When MoRu (P-6m2) (-1.2% biaxial strain in the (0001) plane) is calculated with GGA-PBEsol (remark: without LO-TO splitting), the top optical phonon is 164 cm-1. We ran GGA-PBE on zinc-blende SnGe (remark: without LO-TO splitting) and found that its top optical phonon is 217 cm-1. When Cu$_{2}$InGaO$_{5}$ (P6$_{3}$/mmc, no. 194) is calculated with SevenNet-l3i5 (machine-learned potential) (remark: without LO-TO splitting), the top optical phonon is 550 cm-1. When WMoO$_{6}$ (P4mm, no. 99) is calculated with PET-OMat-S (machine-learned potential) (remark: without LO-TO splitting), the top optical phonon is 964 cm-1. We ran PET-OMat-S (machine-learned potential) on Fe5Ni (P-6m2) (remark: without LO-TO splitting) and found that its top optical phonon is 288 cm-1. When CdZn$_{3}$O$_{4}$ (R3m, no. 160) is calculated with GGA-PBEsol (remark: without LO-TO splitting), the top optical phonon is 568 cm-1. We ran GGA-PBE on Ta$_{2}$ZrN$_{3}$ (P$\bar{6}$2m, no. 189) (remark: without LO-TO splitting) and found that its top optical phonon is 701 cm-1. When Zr$_{3}$C$_{2}$ (P6$_{3}$/mmc, no. 194) is calculated with PET-MAD-S 1.6 (machine-learned potential) (remark: without LO-TO splitting), the top optical phonon is 583 cm-1. We ran GGA-PBE on InAlN2 (P3m1) (+1% uniaxial strain along [0001]) (remark: without LO-TO splitting) and found that its top optical phonon is 680 cm-1. When La2S2Te (P-3m1) (on the lattice of Nd2S2Te) is calculated with SevenNet-0 (machine-learned potential) (remark: without LO-TO splitting), the top optical phonon is 229 cm-1. We ran GGA-PBEsol on LiCaMg$_{2}$ (P4/mmm, no. 123) (+2.4% biaxial strain parallel to (001)) (remark: without LO-TO splitting) and found that its top optical phonon is 324 cm-1. When Sc$_{2}$InAlN$_{4}$ (C2/m, no. 12) (+0.8% uniaxial strain parallel to [100]) is calculated with PET-OMat-S (machine-learned potential) (remark: without LO-TO splitting), the top optical phonon is 629 cm-1. We ran MACE-MPA-0 (machine-learned potential) on Ta4NbW3C4 (Pm) (remark: without LO-TO splitting) and found that its top optical phonon is 567 cm-1. We ran MACE-MPA-0+D3(BJ) (machine-learned potential) on La$_{2}$Ag$_{2}$Ge$_{3}$O$_{10}$ (I4/mmm, no. 139) (remark: without LO-TO splitting) and found that its top optical phonon is 780 cm-1. When HfTaC$_{2}$ (P$\bar{4}$m2, no. 115) is calculated with vdW-DF (remark: without LO-TO splitting), the top optical phonon is 713 cm-1. When LiC$_{6}$ (P6/mmm, no. 191) is calculated with WC (remark: without LO-TO splitting), the top optical phonon is 1444 cm-1. When LiC6 (P6/mmm) is measured, the highest zone-centre phonon is 1595 cm⁻¹ (Raman). When Mo$_{2}$Se$_{3}$Te (P3m1, no. 156) (-1% uniaxial strain parallel to [11$\bar{2}$0]) is calculated with PBE+D3(BJ) (remark: without LO-TO splitting), the top optical phonon is 344 cm-1. We ran GGA-PBE on cubic SrTiO3 (Pm-3m) (+0.5% uniaxial strain along [001]) (remark: without LO-TO splitting) and found that its top optical phonon is 509 cm-1. In the lab, unstrained SrTiO3 (cubic perovskite, Pm-3m) shows a highest zone-centre phonon of 546 cm⁻¹ (earlier experimental reports). When InSn (Cmme, no. 67) (at p = 1 GPa) is calculated with MACE-MPA-0 (machine-learned potential) (remark: doubtful: it relaxed to a cell whose proportions differ from the given one's by over 8%; without LO-TO splitting), the top optical phonon is 106 cm-1. When δ1-MoN (-3% biaxial strain parallel to (10$\bar{1}$0)) is calculated with r²SCAN (remark: without LO-TO splitting), the top optical phonon is 555 cm-1. When ZrSnCl$_{8}$ (P2, no. 3) is calculated with PBE+D3(BJ) (remark: without LO-TO splitting), the top optical phonon is 390 cm-1. When LiNbO$_{3}$ (R3m, no. 160) is calculated with GGA-PBE (remark: without LO-TO splitting), the top optical phonon is 693 cm-1. When LiNbO3 (R-3) is measured, the highest zone-centre phonon is 738 cm⁻¹ (powder, Raman scattering). When CoPt (Pm$\bar{3}$m, no. 221) is calculated with DFT-LDA (remark: without LO-TO splitting), the top optical phonon is 215 cm-1. We ran PET-OMat-S+D3(BJ) (machine-learned potential) on CdHg$_{3}$Cl$_{8}$ (P$\bar{4}$2m, no. 111) (remark: without LO-TO splitting) and found that its top optical phonon is 268 cm-1. When Ga3AlN2P2 (Cmm2) is calculated with MACE-MPA-0 (machine-learned potential) (remark: without LO-TO splitting), the top optical phonon is 445 cm-1. When ZnTeO$_{4}$ (F$\bar{4}$3m, no. 216) is calculated with GGA-PBEsol (remark: without LO-TO splitting), the top optical phonon is 884 cm-1. When Mg2SnGeO6 (R3) is calculated with MACE-MPA-0 (machine-learned potential) (remark: without LO-TO splitting), the top optical phonon is 638 cm-1. When Sn$_{2}$Ge$_{3}$Se$_{3}$Te$_{2}$ (R3m, no. 160) is calculated with PET-OMAD-S (machine-learned potential) (remark: without LO-TO splitting), the top optical phonon is 178 cm-1. We ran rev-vdW-DF2 on alpha-PbO (P4/nmm, no. 129) (remark: without LO-TO splitting) and found that its top optical phonon is 396 cm-1. When PtFe3 (P4/mmm) (on the lattice of MnFe3) is calculated with GGA-PBEsol (remark: without LO-TO splitting), the top optical phonon is 309 cm-1. When CSi$_{2}$O$_{6}$ (C2, no. 5) is calculated with MACE-MPA-0 (machine-learned potential) (remark: without LO-TO splitting), the top optical phonon is 1142 cm-1. We ran SevenNet-0 (machine-learned potential) on In$_{5}$AlP$_{6}$ (Pm, no. 6) (remark: without LO-TO splitting) and found that its top optical phonon is 367 cm-1.